[PBEsol] tetragonal pentamolybdenum trisilicide, under uniaxial strain of +0.75% in the [110] direction: calculated band gap = 0.00 eV [experiment: unstrained Mo5Si3 (I4/mcm): band gap 0 eV (metallic, no gap)]
[PBEsol] Pt5AuP (P4/mmm): lowest optical phonon at the zone centre (negative if imaginary) = 50.52 cm⁻¹
[TASK] BePbSe3Zn (P3m1): hole mass (harmonic mean over directions) = 0.459 m_e
[LDA] RbMgAs (P4/nmm), on the lattice of RbMgSb: calculated band gap = 0.63 eV
[HSE06] AlLuN4O2Ta2 (Fmm2) (remark: doubtful: it includes the strain energy of another functional's geometry): energy of formation = -1.51 eV per atom
[MS1] AgPdV2 (P4/mmm): density of states within about 0.2 eV of the Fermi level = 0.885 states/eV per atom, mean Fermi velocity = 3.105 10⁵ m/s
[r2SCAN] PbHfO3 (lead hafnate) (P21/m), in the PbTiO3 lattice: mean distance to the nearest neighbour = 2.009 Å, mean distance from the Hf site to its 5 nearest neighbours = 2.017 Å
[LDA] Be12Ta (I4/mmm) (remark: doubtful: it includes the strain energy of another functional's geometry): energy of formation = -0.13 eV per atom
[TPSSh] BaIn2O4 (P21/m): calculated smallest direct gap = 3.342 eV [experiment: BaIn2O4 (monoclinic, P21/c): band gap 2.8 eV (powder, diffuse reflectance)]
[PBEsol] Mo2Si3 (P-4c2): energy of formation = -0.18 eV per atom
[r2SCAN] Fe2O5Rb6 (Cm): mean electron mass = 0.71 electron masses
[HSE06] Zr2HgAl (P4/mmm): energy of formation = -0.41 eV per atom
[PBEsol] Y2IrCo3 (R-3m) (remark: doubtful: it relaxed to a cell whose proportions differ from the given one's by over 8%): volume = 15.3 Å³ per atom
[HSE06] Co4NbPt (F-43m), under biaxial strain of +1.5% in the (001) plane: net moment = 1.15 μB per atom
[PBEsol] Ag3Co2Cu3 (Amm2): lattice constant a = 2.667 Å, lattice constant b = 11.79 Å, lattice constant c = 6.707 Å, density = 9.957 g/cm³, mean distance to the nearest neighbour = 2.530 Å, shortest distance from Ag to its first shell of neighbours = 2.637 Å
[GW (G0W0 from r2SCAN)] Pb2ZnS2Se (Cmc21): calculated band gap = 1.53 eV